Simulation summary

With r²SCAN+rVV10, we obtain for Zr2PtSb4 in I4/mmm, #139 a computed band gap Eg of 0.00 eV. With DFT (r2SCAN), we obtain for YRh2Si2 in P4/nmm, #129 (spin polarisation off) a formation energy of -1.13 eV atom⁻¹. Calculations on anatase-type zirconia with hybrid DFT (HSE06) yield a computed smallest direct band-gap energy Eg,dir of 5.78 eV and a computed band gap including spin-orbit coupling of 5.55 eV. As measured, ZrO2 (P21/c) has a band gap of 5.5 eV. As measured, ZrO2 (monoclinic, P21/c) has a smallest direct gap of 5.3 eV (electron energy loss spectroscopy). With DFT (r2SCAN), we obtain for Ti2TcO6 in P-31m, #162 a shear modulus of 131 GPa and an elastic modulus of 333 GPa. Calculations on ScHfC2N5 in P-1, #2 with HSE06+D3 yield a net magnetic moment μ of 0.00 μB/atom. Calculations on YNi2 in P63/mmc, #194 with DFT (r2SCAN) yield an average volume per atom of 15.2 Å³/atom. Experimentally, YNi2 (Fd-3m) has a volume of 15.26 Å³/atom (diffraction). With DFT (r2SCAN), we obtain for hexagonal Ti6Sn5 a ρ of 6.90 g/cm^3, a formation energy with respect to competing phases of -13 meV atom⁻¹, an E_coh per atom of 4.43 eV atom⁻¹ and a Fermi-level density of states of 0.65 per eV per atom. Calculations on CuMnO2 in C2/c with r²SCAN+U yield a K0 of 137 GPa. As measured, CuMnO2 (monoclinic distorted delafossite, C2/m) has a bulk modulus of 116 GPa (powder, synchrotron XRD in diamond anvil cell).